Simulation summary

crystal  symmetry  case  functional  remark  result  measured
cubic BaZrO3  -  ε_biax = +0.75% in the (001) plane  GW (G0W0 from PBEsol)  -  calculated minimum vertical band gap 4.948 eV  unstrained BaZrO3 (cubic perovskite, Pm-3m): smallest direct gap 4.86 eV (UV-visible transmittance)
monoclinic Al6PAs2Sb3  Pm  -  PBEsol  without LO-TO splitting  top zone-centre optical mode 393 cm⁻¹  -
rhombohedral PbCaF4  R-3m  -  PET-MAD-S 1.6+D3(BJ) (machine-learned potential)  -  lowest ω_opt(Γ) (< 0 if imaginary) 86.86 cm⁻¹  -
rhombohedral SbVC2  R3m  -  HSE03  -  calculated minimum vertical band gap 1.011 eV  -
SnSiO4  F-43m  -  AM05  -  Hill-averaged Poisson ratio 0.421; longitudinal sound speed in the polycrystalline material 6.963 km/s; transverse acoustic velocity vT in polycrystalline form 2.567 km/s; θD from elastic constants 305.0 K  -
cubic MgHgIn4S8  F-43m  -  LDA  -  harmonic mean of the directional hole effective masses 1.143 m₀  -
orthorhombic LaNbO4  Cmmm  -  PBE  -  me* 0.73 m₀  -
8H-ZnS  P63mc  -  PET-MAD-S 1.6 (machine-learned potential)  -  volume per atom 19.6 A^3/atom  volume 19.71 Å³/atom (8-layer polytype, diffraction)
rhombohedral BiIn3O6  R3  ε_biax = +1.2% in the (11-20) plane  MACE-MPA-0 (machine-learned potential)  -  volume per atom 14.3 A^3/atom  -
L12 Ni3Ge  -  at 2 GPa  PET-OMAD-S (machine-learned potential)  -  volume per atom 10.8 A^3/atom  -
orthorhombic Pb3HfTi2O9  Cmmm  -  LDA  -  unit cell dimension a 5.586 Å; lattice parameter b 16.75 Å; length of lattice vector c 3.975 Å; crystal density 9.284 g/cm³; mean distance to the closest neighbouring atom 2.076 Å; min. Hf–1NN distance 1.987 Å  -
NbV2Si6  C222  at 2 GPa  PBEsol  -  volume per atom 13.1 A^3/atom  -
tetragonal WSe3  P4/ncc  -  PET-OMAD-S (machine-learned potential)  doubtful: it relaxed to a cell whose proportions differ from the given one's by over 8%; without LO-TO splitting  top zone-centre optical mode 336 cm⁻¹  -
cubic Y2FeAlO6  Fm-3m  -  LAK  -  net magnetic moment μ 0.10 μB/atom  -
tetragonal Ti5MoAl10  P4mm  -  PET-OMat-S (machine-learned potential)  -  elastic modulus C44 92.27 GPa; Hill-averaged Poisson ratio 0.245; longitudinal sound speed in the polycrystalline material 7.169 km/s; transverse acoustic velocity vT in polycrystalline form 4.167 km/s; θD from elastic constants 548.1 K  -
K2CuBiBr6  Fm-3m  -  PBE  -  unit cell dimension a 11.05 Å; crystal density 4.081 g/cm³; mean distance to the closest neighbouring atom 2.924 Å; min. Cu–1NN distance 2.648 Å; maximum first-shell bond length around copper 2.648 Å  -